First-principles data

orthorhombic Fe2Ni2N (space group Cmmm)
functional: PBEsol
remark: doubtful
lattice constant c: 2.730 Å

tetragonal Ba3RhNbO7 (space group I4mm), +1.2% biaxial strain in the (100) plane
functional: PBEsol
lattice constant c: 21.57 Å
density: 6.679 g/cm³
mean distance to the nearest neighbour: 2.170 Å
shortest distance from O to its first shell of neighbours: 1.926 Å
longest distance from O to its first shell of neighbours: 2.065 Å
strain normal to the (100) plane: -0.742 %

Mo6SnS8 (space group R-3), +1.6% biaxial strain in the (10-10) plane
functional: PBEsol
lattice constant c: 11.52 Å
density: 5.788 g/cm³
mean distance to the nearest neighbour: 2.426 Å
shortest distance from Mo to its first shell of neighbours: 2.379 Å
longest distance from Mo to its first shell of neighbours: 2.761 Å
strain normal to the (10-10) plane: -1.746 %
observed: unstrained Mo6SnS8 (rhombohedral, R-3): a = 9.19, c = 11.34 Å (hexagonal axes)

tetragonal ZnSe (space group P4/nmm)
functional: r2SCAN+D3(BJ)
remark: doubtful
lattice constant c: 5.345 Å

rhombohedral SnSb2Te4 (space group R-3m), -2.4% uniaxial strain along [11-20]
functional: rev-vdW-DF2
lattice constant c: 41.95 Å
density: 6.395 g/cm³
mean distance to the nearest neighbour: 3.069 Å
shortest distance from Te to its first shell of neighbours: 3.013 Å
longest distance from Te to its first shell of neighbours: 3.197 Å
mean transverse strain: 0.772 %
observed: unstrained SnSb2Te4 (trigonal, R-3m): a = 4.298, c = 41.57 Å, density = 6.493 g/cm³ (calculated from lattice parameters)

tetragonal Ta2Si (space group I4/mcm), +1.5% biaxial strain in the (100) plane
functional: PBEsol
lattice constant c: 5.113 Å
density: 13.42 g/cm³
mean distance to the nearest neighbour: 2.604 Å
shortest distance from Si to its first shell of neighbours: 2.557 Å
longest distance from Si to its first shell of neighbours: 2.634 Å
strain normal to the (100) plane: -1.416 %
observed: unstrained Ta2Si (CuAl2 type, I4/mcm): a = 6.157, c = 5.04 Å; unstrained Ta2Si (tetragonal, I4/mcm): density = 13.54 g/cm³ (theoretical density)

paraelectric hexagonal YMnO3, +1% biaxial strain in the (10-10) plane
functional: PBE
lattice constant c: 11.45 Å
density: 4.956 g/cm³
shortest distance from Mn to its first shell of neighbours: 1.898 Å
strain normal to the (10-10) plane: -1.131 %
observed: unstrained YMnO3 (hexagonal, P63cm): density = 5.14 g/cm³ (single crystal)

orthorhombic Cu6InSn (space group Pmm2)
functional: PBE
remark: doubtful
lattice constant c: 5.111 Å

tetragonal CoNi4Si10 (space group I4/mmm), -1% uniaxial strain along [100]
functional: PBEsol
lattice constant c: 26.93 Å
density: 4.958 g/cm³
mean distance to the nearest neighbour: 2.307 Å
shortest distance from Si to its first shell of neighbours: 2.298 Å
longest distance from Si to its first shell of neighbours: 2.723 Å
mean transverse strain: 0.377 %

MnFeNi6 (space group P4/mmm), +0.5% biaxial strain in the (100) plane
functional: PBEsol
lattice constant c: 7.038 Å
density: 8.927 g/cm³
mean distance to the nearest neighbour: 2.460 Å
shortest distance from Fe to its first shell of neighbours: 2.455 Å
longest distance from Fe to its first shell of neighbours: 2.473 Å
strain normal to the (100) plane: -0.560 %

tetragonal Fe5Co2MnNi2 (space group P4/mmm), -1% uniaxial strain along [100]
functional: PBEsol
lattice constant c: 13.49 Å
density: 8.644 g/cm³
mean distance to the nearest neighbour: 2.416 Å
shortest distance from Mn to its first shell of neighbours: 2.423 Å
longest distance from Mn to its first shell of neighbours: 2.875 Å
mean transverse strain: 0.480 %

tetragonal BaIn4Si3 (space group P4/mmm), +2.4% uniaxial strain along [100]
functional: PBE
lattice constant c: 9.270 Å
density: 5.343 g/cm³
mean distance to the nearest neighbour: 2.865 Å
shortest distance from Ba to its first shell of neighbours: 3.582 Å
longest distance from Ba to its first shell of neighbours: 3.833 Å
mean transverse strain: -1.085 %

rhombohedral K4CdP2 (space group R-3m)
functional: PBE
remark: doubtful
lattice constant c: 27.31 Å
observed: c = 26.984 Å (single crystal, single-crystal X-ray diffraction)

Ba2TiTaO6 (space group P4/mmm), +2% biaxial strain in the (100) plane
functional: PBE
lattice constant c: 8.322 Å
density: 7.167 g/cm³
mean distance to the nearest neighbour: 2.187 Å
shortest distance from Ba to its first shell of neighbours: 2.809 Å
longest distance from Ba to its first shell of neighbours: 3.024 Å
strain normal to the (100) plane: -1.132 %

tetragonal Ba2FeTaO6 (space group P4/mmm), +2.4% uniaxial strain along [100]
functional: PBE
remark: not the ground state
lattice constant c: 8.447 Å
density: 7.192 g/cm³
mean distance to the nearest neighbour: 2.165 Å
shortest distance from Ba to its first shell of neighbours: 2.784 Å
longest distance from Ba to its first shell of neighbours: 3.089 Å
mean transverse strain: -0.727 %

ζ′-Au5Sn, +0.8% biaxial strain in the (10-10) plane
functional: r2SCAN
lattice constant c: 14.56 Å
density: 16.51 g/cm³
mean distance to the nearest neighbour: 2.922 Å
shortest distance from Au to its first shell of neighbours: 2.900 Å
longest distance from Au to its first shell of neighbours: 3.010 Å
strain normal to the (10-10) plane: -1.171 %
observed: unstrained Au5Sn (ζ', R32): density = 16300 kg/m³; unstrained Au5Sn (R32): a = 5.092, c = 14.333 Å (diffraction)

trigonal GaAl2Sb3 (space group P3m1), +0.8% biaxial strain in the (10-10) plane
functional: PBEsol
lattice constant c: 10.73 Å
density: 4.604 g/cm³
mean distance to the nearest neighbour: 2.665 Å
shortest distance from Sb to its first shell of neighbours: 2.662 Å
longest distance from Sb to its first shell of neighbours: 2.686 Å
strain normal to the (10-10) plane: -0.529 %

tetragonal Fe2Co2Pd (space group I4mm), +1.5% biaxial strain in the (100) plane
functional: LDA
lattice constant c: 15.79 Å
density: 9.694 g/cm³
mean distance to the nearest neighbour: 2.426 Å
shortest distance from Co to its first shell of neighbours: 2.349 Å
longest distance from Co to its first shell of neighbours: 2.805 Å
strain normal to the (100) plane: -1.470 %

wurtzite AlSb (space group P63mc), -2% biaxial strain in the (10-10) plane
functional: PBE
lattice constant c: 7.089 Å
density: 4.198 g/cm³
mean distance to the nearest neighbour: 2.669 Å
shortest distance from Al to its first shell of neighbours: 2.669 Å
longest distance from Al to its first shell of neighbours: 2.688 Å
strain normal to the (10-10) plane: 1.304 %
observed: unstrained AlSb (sphalerite, F-43m): density = 4.218 g/cm³

AuGaSeTe (space group R3m)
functional: PBE+D3(BJ)
remark: doubtful
lattice constant c: 24.50 Å
mean distance from the Au site to its 4 nearest neighbours: 2.658 Å

tetragonal Ag3In2Sn (space group P4/mmm), +2.25% uniaxial strain along [100]
functional: r2SCAN
lattice constant c: 12.84 Å
density: 8.854 g/cm³
mean distance to the nearest neighbour: 3.048 Å
shortest distance from Ag to its first shell of neighbours: 3.040 Å
mean transverse strain: -0.842 %

trigonal MgZn2O3 (space group P3m1), -3% biaxial strain in the (10-10) plane
functional: PBEsol
lattice constant c: 15.05 Å
density: 4.872 g/cm³
mean distance to the nearest neighbour: 1.956 Å
shortest distance from O to its first shell of neighbours: 1.945 Å
longest distance from O to its first shell of neighbours: 1.982 Å
strain normal to the (10-10) plane: 3.357 %

TiTaCAl (space group R3m), -1.5% uniaxial strain along [11-20]
functional: PBE
lattice constant c: 21.18 Å
density: 7.825 g/cm³
mean distance to the nearest neighbour: 2.317 Å
shortest distance from C to its first shell of neighbours: 2.096 Å
longest distance from C to its first shell of neighbours: 2.186 Å
mean transverse strain: 0.345 %

r-BN (space group R3m)
functional: rVV10
remark: doubtful
lattice constant c: 9.865 Å
observed: a = 2.504, c = 10.01 Å (r-BN)

hexagonal K2HgAs (space group P63/mmc), +2% biaxial strain in the (10-10) plane
functional: PBEsol
lattice constant c: 10.72 Å
density: 4.707 g/cm³
mean distance to the nearest neighbour: 3.168 Å
shortest distance from K to its first shell of neighbours: 3.415 Å
longest distance from K to its first shell of neighbours: 3.611 Å
strain normal to the (10-10) plane: -1.785 %

tetragonal ordered PbHf0.5Ti0.5O3 (space group P4mm)
functional: PBE
remark: doubtful
lattice constant c: 8.513 Å

HfTiAg (space group I4mm), +1% biaxial strain in the (100) plane
functional: PBEsol
lattice constant c: 11.70 Å
density: 10.05 g/cm³
mean distance to the nearest neighbour: 2.861 Å
shortest distance from Ag to its first shell of neighbours: 2.839 Å
longest distance from Ag to its first shell of neighbours: 3.101 Å
strain normal to the (100) plane: -0.878 %

tetragonal HfO2 (space group P42/nmc), -3.6% biaxial strain in the (100) plane
functional: PBEsol
lattice constant c: 4.946 Å
density: 11.28 g/cm³
strain normal to the (100) plane: 2.976 %
observed: unstrained HfO2 (tetragonal, P42/nmc): density = 10.01 g/cm³ (high-temperature phase)

CsSnI2Br perovskite (space group P4/mmm), Pmmm order
functional: r2SCAN
lattice constant c: 6.241 Å
density: 4.295 g/cm³
mean distance to the nearest neighbour: 3.263 Å

tetragonal ordered Zn0.5Cd0.5O (space group P4/mmm), +1.2% biaxial strain in the (100) plane
functional: r2SCAN
lattice constant c: 4.569 Å
density: 7.436 g/cm³
mean distance to the nearest neighbour: 2.265 Å
shortest distance from Cd to its first shell of neighbours: 2.265 Å
longest distance from Cd to its first shell of neighbours: 2.285 Å
strain normal to the (100) plane: -1.145 %

hexagonal Ti3Co3Ge2Si (space group P-6), -0.75% biaxial strain in the (10-10) plane
functional: PBEsol
lattice constant c: 3.701 Å
density: 7.017 g/cm³
mean distance to the nearest neighbour: 2.393 Å
shortest distance from Si to its first shell of neighbours: 2.286 Å
longest distance from Si to its first shell of neighbours: 2.557 Å
strain normal to the (10-10) plane: 0.673 %

rhombohedral ordered Mg0.5Zn0.5GeO3 (space group R3), -0.8% uniaxial strain along [11-20]
functional: PBEsol
lattice constant c: 13.86 Å
density: 5.572 g/cm³
mean distance to the nearest neighbour: 1.905 Å
shortest distance from Ge to its first shell of neighbours: 1.868 Å
longest distance from Ge to its first shell of neighbours: 1.968 Å
mean transverse strain: 0.233 %